How well do first-principles methods describe cubic perovskite KZnF3 (Pm-3m)?

Static dielectric constant: calculated: PBE 10.12; PBEsol+D3(BJ) 9.083; r2SCAN 8.34 | experiment: 8.6 (single crystal, infrared reflectivity at room temperature); 8.85
Lattice constant a: calculated: PBE 4.128 Å | experiment: 4.055 Å (cubic perovskite, X-ray diffraction); 4.06 Å (E2_1 (perovskite type))
Density: calculated: PBE 3.801 g/cm³ | experiment: 4.02 g/cm³ (perovskite); 4.024 g/cm³ (cubic perovskite, 295 K, X-ray density)
Electronic dielectric constant: calculated: PBE+D2 2.357; PBE 2.352; PBEsol+D3(BJ) 2.415; LDA 2.419; AM05 2.363; r2SCAN 2.271 | experiment: 2.17 (single crystal, infrared reflectivity at room temperature); 2.34 (cubic perovskite)
Volume: calculated: PET-MAD-S 1.6 (machine-learned potential) 13.22 Å³/atom; SevenNet-l3i5 (machine-learned potential) 14.06 Å³/atom; SCAN 13.1 Å³/atom; PBEsol 13.23 Å³/atom; vdW-DF-C09 13.39 Å³/atom; PBE 14.11 Å³/atom; r2SCAN+D4 13.21 Å³/atom; PET-OMat-S (machine-learned potential) 14.09 Å³/atom; r2SCAN 13.25 Å³/atom; PBEsol+D3(BJ) 13.02 Å³/atom; RPBE 14.93 Å³/atom; r2SCAN+D3(BJ) 13.1 Å³/atom | experiment: 13.29 Å³/atom (diffraction)